PBEsol gives Mo₂CuAl₅ (P4/mmm) a density of states within about 0.4 eV of the Fermi level of 0.199 states/eV per atom.
rev-vdW-DF2 predicts that the (10-10) surface plane of osmium (P6₃/mmc) (slab thickness = 11.8 Å) has a density of states within about 0.2 eV of the Fermi level of 0.865 states/eV per atom.
r2SCAN predicts that N substituting for O in Al6O (R-3m) (1 in 4) (remark: doubtful) has a net spin moment of the cell of 0.173 μB and a largest spin moment on one atom of 0.026 μB.
PBE+D3(BJ) gives a sheet of Sb2SSeTe (R3m) (1 layer) (remark: doubtful) an ionization energy of 5.4 eV.
r2SCAN gives the (110) surface plane of VPtNi (Pmmm) (slab thickness = 6.4 Å) (remark: doubtful: it includes the strain energy of another functional's geometry) a surface energy of 2.2 J/m².
PBEsol gives the (11-20) surface plane of delafossite PdCoO₂ (R-3m) (slab thickness = 7.0 Å) a surface energy of 1.8 J/m².
PBE predicts that MgZn3Sn2Si2N8 (C2) has a mean distance from Mg to its 4 nearest neighbours of 2.103 Å and a mean distance from Zn to its 4 nearest neighbours of 2.075 Å.
PET-OMat-S (machine-learned potential) predicts that a neutral Ge interstitial in ordered Ge₀.₆₂₅Si₀.₃₇₅ (R3m) (silicon-rich, 32 atoms/cell) has a formation energy of 3.4 eV.
PBEsol predicts that the (100) surface plane of RuCuAl₄ (I422) (slab thickness = 8.9 Å) has a surface energy of 1.8 J/m².
PBE+D3(BJ) predicts that a neutral vacant In site (site 2 of 3) in ordered In₀.₇₅Al₀.₂₅N (Pm) (32-atom simulation cell) has a net spin moment of the cell of 3 μB and a largest spin moment on one atom of 0.752 μB.
WC gives the (11-20) surface of ZnSnCTe (R3m) (7.6 Å film) a surface energy of 0.7 J/m².
mBJ gives a vanadium dopant on a Si site (site 1 of 2) in ordered Mg₀.₅Zn₀.₅SiO₃ (R3) (25% V doping) a net spin moment of the cell of 1 μB and a largest spin moment on one atom of 0.876 μB.
PBE gives a neutral N interstitial in TiMo₂CrB₄ (Amm2) (24-atom simulation cell) a largest shift of a host atom of 0.478 Å.
PBEsol gives the (11-20) surface plane of silver indium telluride (R3m) (slab thickness = 9.3 Å) (remark: doubtful: it includes the strain energy of another functional's geometry) a surface energy of 0.2 J/m².
rSCAN gives niobium monocarbide (F-43m) a density of states within about 0.2 eV of the Fermi level of 0.442 states/eV per atom and a mean Fermi velocity of 5.838 10⁵ m/s.
MACE-MPA-0 (machine-learned potential) gives ordered In₀.₅Ga₀.₅Se₀.₇₅S₀.₂₅ (Fmm2) a volume of 27 Å³ per atom.
PBEsol gives TaW₂Si₆ (C2/m) a density of states within about 0.4 eV of the Fermi level of 0.227 states/eV per atom.
In experiments on CaRuO3 (Pnma), the volume is 11.29 Å³/atom (diffraction). SevenNet-0 (machine-learned potential) predicts that calcium ruthenium trioxide (Pnma) has a volume of 12 Å³ per atom.
PBE predicts that a (110) film of indium(III) phosphide (around 8 Å in thickness) has an ionization energy of 5.2 eV.
PBEsol gives CdZn₂SeTe₂ (P3m1) (remark: doubtful: the gap is so narrow that the bands may be inverted) an electron effective mass of 0.05 electron masses.
PBEsol gives the (11-20) surface plane of ThAg₂ (P6/mmm) (slab thickness = 4.8 Å) a density of states within about 0.2 eV of the Fermi level of 1.170 states/eV per atom.
PBE predicts that a Si dopant on an As site (next to 1 B) in Al₂BAs₃ (P3m1) (site fraction 1/12) has a substitution energy of 1.4 eV.
When SiC (6H, P63mc) is measured, the electron affinity is 3.9 eV. SCAN predicts that the (11-20) surface plane of silicon carbide (P-6m2) (slab thickness = 10.8 Å) has an electron affinity of 4.4 eV.
LDA predicts that a sheet of SnPt₂S₂Te₃Se (remark: doubtful) has an electron affinity of 4.4 eV.